[PBEsol] Rb2TeCl4I2 in I4/m (remark: without LO-TO splitting): highest zone-center phonon frequency = 258 cm⁻¹
[r2SCAN] MgO in P63/m (remark: without LO-TO splitting): highest zone-center phonon frequency = 685 cm⁻¹ [experiment: MgO (rocksalt, Fm-3m): highest zone-centre phonon 396 cm⁻¹ (single crystal, 300 K, infrared spectroscopic ellipsometry)]
[MACE-MPA-0 (machine-learned potential)] Zr2VTiSi4 in Pm (remark: without LO-TO splitting): highest zone-center phonon frequency = 389 cm⁻¹
[PBEsol] Mg2SiSe4 in I-42m (remark: without LO-TO splitting): highest zone-center phonon frequency = 431 cm⁻¹